Simulation summary

## BeGeLi4Si2 (space group P3m1)
DFT-r2SCAN results
E_form: -0.16 eV/atom

## C2CsInO6 (space group R-3), temperature: 300
Boltzmann equation in PET-MAD, on a structure that the potential relaxed and DFT didn't results
coherence fraction κC/κL at room temperature (MLIP, BTE): 12 %
MLIP-BTE ratio of four-phonon to total scattering for heat-conducting modes at room temperature: 23 %
MFP below which phonons contribute 50% of κ_lat at room temperature (ML potential, BTE): 10.8 nm

## LiS2Sc (space group P-3m1)
DFT-r2SCAN results
crystal density: 2.67 g/cm³
signed distance to the hull of all other phases (positive above): 28 meV per atom
crystal binding energy relative to isolated atoms: 4.87 eV/atom

## LiIn3 (space group P63/mmc)
r²SCAN, from the optical spectrum results
free-carrier plasma frequency ωp: 7.65 eV

## La2Th (space group R-3m)
DFT-r2SCAN results
computed energy gap: 0.00 eV

## DyAuIn (space group P-62m)
DFT-r2SCAN results
cell volume per atom: 22.7 Å3/atom
experiment: volume 22.18 Å³/atom (diffraction)

## MnMoRh2 (space group I4/mmm)
DFT-r2SCAN results
crystal density: 10.48 g/cm³
signed distance to the hull of all other phases (positive above): 62 meV per atom
crystal binding energy relative to isolated atoms: 5.18 eV/atom
total density of states (TDOS) at EF: 0.81 per eV per atom

## BInLi2Te4 (space group I-4)
DFT-HSE06 results
computed minimum direct energy gap: 2.65 eV

## post-perovskite Al2O3
a calculation of effective masses (r²SCAN on HSE06's structure, without spin-orbit coupling) results
lowest hole effective mass in any crystal direction: 0.48 m0
maximum eigenvalue of the hole effective-mass tensor: 5.89 m0
VB1–VB2 splitting at the VBM: 0.82 eV
closest approach in energy of the next band to the lowest conduction band in the vicinity of the CBM: 2.06 eV
smallest separation ΔE_min to the next band for near-edge hole states: 0.66 eV

## InNaPd2 (space group I4/mmm)
DFT-PBEsol results
cell volume per atom: 16.7 Å3/atom

## CsF2In (space group C2/c)
DFT-r2SCAN results
computed Kane energy parameter of the lowest vertical band-to-band transition: 2.79 eV

## HfMoP (space group P-62m)
r²SCAN, from the optical spectrum results
free-carrier plasma frequency ωp: 2.58 eV

## Janus SSeSn (space group P3m1)
derived from perturbation theory for the dielectric response (r²SCAN) results
maximum principal refractive index n_max: 2.96
mean Born effective charge Z* of tin: 3.92 e

## Au3MgSc (space group I4mm)
DFT-r2SCAN results
E_form: -0.69 eV/atom

## CeLa2O5 (space group Imm2), spin-paired calculation
DFT-r2SCAN results
crystal density: 6.16 g/cm³
crystal binding energy relative to isolated atoms: 6.93 eV/atom

## AgO4Re (space group Imma)
DFT-r2SCAN results
cell volume per atom: 20.2 Å3/atom
experiment: AgO4Re (I41/a): volume 14.18 Å³/atom (297 K, diffraction)

## Cs4Ta3SbF24 (space group R-3)
DFT-r2SCAN results
static dielectric constant κ: 6.5

## As2STe2 (space group R-3m), temperature: 600, doping: 20
DFT-r2SCAN results
p-type power factor maximised over carrier concentration at 600 K for a 10 fs scattering time: 81.9 μW/(cm K²)
doping-optimized p-type power factor along the most favorable axis at 600 K for a 10 fs scattering time: 104.3 μW/(cm K²)
p-type PF_best/PF_worst at 600 K and the optimal doping for the best axis: 2.6

## Br2HgI4Tl4 (space group P4/mnc)
DFT-r2SCAN results
magnetic moment: 0.00 Bohr magnetons per atom

## CI5Y4 (space group C2/m)
r²SCAN+rVV10 results
photon-energy span of the optically clear window above the lowest-lying plasmon mode: 0.00 eV
width of the energy window where the principal components of Re ε differ in sign: 0.48 eV
chroma √(a*² + b*²): 11
CIELAB lightness: 54
a*: 6
b* color value (+ yellow, − blue): 10

## AlO3Sc (space group P6_3cm)
DFT-r2SCAN results
computed energy gap: 5.15 eV

## As2BaO8Zr (space group C2/m)
r²SCAN+rVV10 results
cell volume per atom: 15.6 Å3/atom

## PSbTi2 (space group P6_3/mmc)
DFT-r2SCAN results
width of the energy window where the principal components of Re ε differ in sign: 0.00 eV
chroma √(a*² + b*²): 7
CIELAB lightness: 72
a*: 4
b* color value (+ yellow, − blue): -6
smallest principal plasma frequency ħω_p: 2.31 eV

## CsLuS2 (space group R-3m)
r²SCAN+rVV10 results
magnetic moment: 0.00 Bohr magnetons per atom

## GaAlB (space group P-3m1)
DFT-r2SCAN results
E_form: 0.05 eV/atom

## CsI3Lu (space group P6_3/mmc)
r²SCAN+rVV10 results
crystal density: 5.61 g/cm³
signed distance to the hull of all other phases (positive above): 84 meV per atom
crystal binding energy relative to isolated atoms: 3.44 eV/atom
total density of states (TDOS) at EF: 0.31 per eV per atom

## LiTa(BO3)2 (space group R-3)
DFT-r2SCAN results
cell volume per atom: 9.8 Å3/atom

## Ba3Ge3Sr2 (space group I4cm)
DFT-r2SCAN results
E_form: -0.63 eV/atom

## GeHInSe4 (space group P2)
r²SCAN+rVV10 results
crystal density: 4.77 g/cm³
signed distance to the hull of all other phases (positive above): 95 meV per atom
crystal binding energy relative to isolated atoms: 3.11 eV/atom

## F6HfZn (space group R-3)
DFT-r2SCAN results
E_form: -3.51 eV/atom

## MgP2W (space group P6_3/mmc)
DFT-r2SCAN results
E_form: -0.57 eV/atom

## PPtSc (space group Pnma)
r²SCAN+rVV10 results
width of the energy window where the principal components of Re ε differ in sign: 0.00 eV
chroma √(a*² + b*²): 2
CIELAB lightness: 76
a*: -2
b* color value (+ yellow, − blue): 2
solar absorptance of a flat surface: 52 %